DFT results

Formula, Space group, Case, Method, Remark, Result, experiment
cubic zinc monoselenide, -, structure from r2SCAN relaxation, QSGW, -, calculated bandgap energy 3.36 eV, band gap 2.7 eV (p-type)
orthorhombic ZrCuRbS3, "Cmcm, #63", -, revPBE+D3, -, enthalpy of formation -1.32 eV/atom, -
orthorhombic InYBa2Se5, "Cmc2_1, #36", geometry from r2SCAN plus rVV10 nonlocal correlation, CAM-B3LYP, -, calculated minimum vertical gap between the valence and conduction bands 4.56 eV, "band gap 2.31 eV (powder, diffuse reflectance)"
spinel zinc cobaltite, -, -, BLYP, without LO-TO splitting, maximum zone-center phonon frequency (no LO-TO splitting) 657 1/cm, "ZnCo2O4 (spinel, Fd-3m): highest zone-centre phonon 686.31 cm⁻¹ (A1g, Raman-active modes only, cation-disordered electrodeposited film)"
D022 VPt3, I4/mmm, -, revPBE, -, enthalpy of formation -0.46 eV/atom, formation enthalpy -110 kJ/mol (direct synthesis calorimetry at 1473 K)
orthorhombic silver metaniobate, "Pbcm, #57", -, r2SCAN+D4, -, mean atomic volume 12.1 Å^3/atom, "volume 12.15 Å³/atom (292 K, diffraction)"
monazite-type strontium selenate, -, -, BLYP, -, enthalpy of formation -1.67 eV/atom, formation enthalpy -1142.6 kJ/mol (298 K)
Fe2B2O5, P-1, on the r2SCAN+U structure, G0W0 from r2SCAN+U, -, calculated bandgap energy 3.98 eV, band gap 3.6 eV (absorption edge from diffuse reflectance)